First-principles data

We ran r2SCAN on Hf3AlN (space group Cmcm, No. 63) and found that its formation energy is -1.07 eV/atom.
When Zr5Sn3O (space group P6_3/mcm, No. 193) is calculated with PBEsol, the volume is 19.2 Å³/atom.
We ran HSE06 with spin-orbit coupling where it matters, at 300 K on chernovite-(Y) (yttrium arsenate) and found that its density-of-states mass of the electrons in HSE06 is 0.47 mₑ.
When La8MnIr24Ga15 (space group Cmm2, No. 35) (spin polarisation off) is calculated with r2SCAN, the density is 13.43 g/cm³, the cohesive energy is 5.88 eV/atom and the states at Fermi level is 0.568 per eV per atom.
We ran r2SCAN on the V_O⁰ defect in Rb2CdO2 (space group Pbcn, No. 60) and found that its change of the net moment by a vacancy is 0.00 μB.
We ran r2SCAN+U on Sr7Cu8MgO16 (space group I-4m2, No. 119) and found that its shear modulus is 57 GPa and its Young's modulus is 147 GPa.
When La36Mo5O66(SO6) (space group P-1, No. 2) is calculated with HSE06, the calculated band gap is 3.29 eV.
In experiments on BaAg2GeS4 (I-42m), the volume is 23.36 Å³/atom (diffraction). When BaAg2GeS4 (space group I222, No. 23) (spin polarisation off) is calculated with r2SCAN+rVV10, the volume is 23.3 Å³/atom.
We ran r2SCAN on Zr6Ru7Ga17 (space group Fm-3m) and found that its mean energy of a set of vacancies is 0.63 eV.
We ran r2SCAN on a (100)-oriented double perovskite Sr2ZnMoO6 surface (space group I4/m, No. 87) and found that its ionization potential is 5.90 eV.
We ran r2SCAN+rVV10 on La3AlSn3 (space group C2/m) (remark: the magnetic order is undecided) and found that its largest atomic moment is 0.12 μB, its magnetisation is 0.03 T and its size of the spin polarisation at Fermi level is 3 %.
When MgZn7O8 (space group Cm) is calculated with r2SCAN, the density is 5.36 g/cm³, the energy above competing phases is 12 meV/atom and the cohesive energy is 3.96 eV/atom.